{"formula": "ZrCl2", "sg": "Fm-3m", "measured": "ZrCl2 (R3m): volume = 21.33 Å³/atom (diffraction)", "xc": "DFT-PBEsol", "atomic volume [A^3/atom]": 20.1}
{"formula": "BaNCSCl", "sg": "P21/m", "measured": "volume = 23.32 Å³/atom (diffraction)", "xc": "PET-OMat-S+D3(BJ) (machine-learned potential)", "atomic volume [A^3/atom]": 23.2}
{"formula": "CsPbBr3", "sg": "I4/mcm", "measured": "CsPbBr3 (Pnma): volume = 39.66 Å³/atom (293 K, diffraction)", "xc": "PET-OMAD-S (machine-learned potential)", "atomic volume [A^3/atom]": 39.1}
{"formula": "ScTaReZn", "sg": "F-43m", "xc": "MACE-MPA-0 (machine-learned potential)", "atomic volume [A^3/atom]": 16.4}
{"formula": "WMo", "sg": "Cmmm", "xc": "AM05", "atomic volume [A^3/atom]": 15.5}
{"formula": "BeNi", "sg": "Pm-3m", "case": "+0.8% biaxial strain in the (001) plane", "xc": "DFT-PBE", "atomic volume [A^3/atom]": 9.0}
{"formula": "α-Tl", "measured": "volume = 28.57 Å³/atom (297 K, diffraction)", "xc": "DFT (r2SCAN)", "atomic volume [A^3/atom]": 30.0}
{"formula": "RbAlO2", "sg": "Fd-3m", "case": "biaxially strained by -1.5% in the (110) plane", "measured": "unstrained RbAlO2 (Fd-3m): volume = 15.47 Å³/atom (diffraction)", "xc": "DFT-PBE", "atomic volume [A^3/atom]": 16.4}
{"formula": "YLuO3", "sg": "R3c", "xc": "DFT-PBEsol", "atomic volume [A^3/atom]": 13.8}
{"formula": "SrCuSb", "sg": "P63/mmc", "case": "+2% biaxial strain in the (0001) plane", "xc": "DFT-PBEsol", "atomic volume [A^3/atom]": 25.7}
{"formula": "WMo2S6", "sg": "P3m1", "case": "+2% uniaxial strain along [11-20]", "xc": "GFN1-xTB (tight binding)", "remark": "doubtful: it relaxed to a cell whose proportions differ from the given one's by over 8%", "atomic volume [A^3/atom]": 17.5}
{"formula": "rutile VO2", "sg": "P42/mnm", "measured": "volume = 9.77 Å³/atom (diffraction)", "xc": "WC", "atomic volume [A^3/atom]": 9.7}